compound; space group; system; functional; remark; result; expt.
anticotunnite Li₂O; -; at 4 GPa; HSE06+BSE; -; "binding energy of the lowest direct exciton 1.002 eV; energy of the lowest bright exciton 7.027 eV; refractive index at 589 nm with excitons 1.791"; Li2O (cubic, Fm-3m) at ambient pressure: refractive index = 1.644 (at 589 nm, 298 K)
PtZn₂Ag₂; Cm, no. 8; -; PET-OMAD-S (machine-learned potential); -; lowest optical phonon at the zone centre (negative if imaginary) 91.46 cm⁻¹; -
Ba2Al2O5; Immm; -; LDA; doubtful; hole mass (harmonic mean over directions) 1.834 m_e; -
SnGe₃Se₃Te; Pm, no. 6; -; r2SCAN+rVV10; -; volume 26 Å³ per atom; -
K₂CdPb; Cmcm, no. 63; -; optB88-vdW; -; volume 38 Å³ per atom; K2CdPb (Ama2): volume = 38.04 Å³/atom (diffraction)
CrS; P6₃/mmc, no. 194; +2.4% (0001) biaxial strain, out-of-plane dimension fixed; PBEsol; -; "energy relative to the unstrained cell 10.13 meV/atom; mean in-plane stress, positive in tension 5.046 GPa"; -
Zn₈S₅Se₂Te; P3m1, no. 156; biaxial ε∥ = -1.5%, (0001) plane; r2SCAN; -; "median energy of the optical transitions 6.267 eV; energy relative to the unstrained cell 4.670 meV/atom; mean in-plane stress, positive in tension -2.304 GPa"; -
BaAgPSe₄; I4̄, no. 82; -; mBJ; -; calculated band gap 2.3 eV; -
Pt₅Ni₄Cu; P4/mmm, no. 123; -; EAM (force field); -; bulk modulus 211 GPa; -
SrPbMgH₆; P3m1, no. 156; -; HSEsol; -; calculated band gap 1.9 eV; -
Ge4SeTe3; Pm; -; r2SCAN; doubtful; hole mass (harmonic mean over directions) 0.213 m_e; -
Ba₂PtNiSb₂; P6̄m2, no. 187; -; PBEsol+DMFT; -; "largest lasting moment of a d shell in the paramagnet 0.529 μB; largest instantaneous moment of a d shell 0.997 μB; mass enhancement of the quasiparticles 2.225"; -
ZrAu₃S₄; P4̄3m, no. 215; -; OFR2; -; density of states within about 0.2 eV of the Fermi level 0.895 states/eV per atom; -
CdTe; R3̄m, no. 166; -; r2SCAN+D3(BJ); -; "elastic constant C13 10.02 GPa; elastic constant C33 24.98 GPa; elastic constant C44 8.85 GPa; Poisson's ratio (Hill average) 0.279"; CdTe (zincblende, F-43m): Poisson's ratio = 0.41
C₁₈H₁₉Br₂FeN₆O₃S₂; Cc, no. 9; -; r2SCAN+rVV10; doubtful: the run may have ended in a false, metastable or unconverged electronic or spin state; "shear modulus (Hill average) 4.79 GPa; Young's modulus (Hill average) 12.84 GPa; largest spin moment on one atom 3.831 μB"; -
HfSn₄S₈Se₂; P3m1, no. 156; -; HSE06; doubtful: it includes the strain energy of another functional's geometry; energy of formation -0.6 eV per atom; -
TaIr₃Al₂; P4/mmm, no. 123; at 10 GPa; PET-OMAD-S (machine-learned potential); -; volume 14 Å³ per atom; -
LaYSbP; R3m; -; PBEsol; -; "density of states within about 0.2 eV of the Fermi level 0.186 states/eV per atom; mean Fermi velocity 5.577 10⁵ m/s; shear modulus (Hill average) 39.64 GPa; Young's modulus (Hill average) 100.4 GPa; elastic constant C11 117.4 GPa; elastic constant C12 38.66 GPa"; -
Fe₅Al₆; Immm, no. 71; -; PET-OMat-S (machine-learned potential); -; "shear modulus (Hill average) 69.72 GPa; Young's modulus (Hill average) 179.1 GPa; Poisson's ratio (Hill average) 0.284; longitudinal speed of sound in a polycrystal 6.702 km/s; transverse speed of sound in a polycrystal 3.679 km/s; elastic Debye temperature 520.3 K"; -
Ba₂FeCu₃Ga₁₀; Cm, no. 8; at 7.5 GPa; GAM; -; density of states within about 0.4 eV of the Fermi level 0.385 states/eV per atom; -
In₃GaAl₂As₆; Cm, no. 8; +2.4% (001) biaxial strain, out-of-plane dimension fixed; SevenNet-l3i5 (machine-learned potential); -; "energy relative to the unstrained cell 11.59 meV/atom; mean in-plane stress, positive in tension 2.767 GPa"; -
Zr5CdPb3; P63/mcm; -; PBEsol; -; volume 22 Å³ per atom; -
Cs₄IrS₄; C2/m, no. 12; uniaxially strained by +3% along [100], zero transverse strain; PET-OMat-S+D3(BJ) (machine-learned potential); not the ground state; "energy relative to the unstrained cell 2.702 meV/atom; uniaxial stress, positive in tension 0.789 GPa"; -
Rh₆Pt; C2/m, no. 12; -; GFN1-xTB (tight binding); -; volume 15 Å³ per atom; -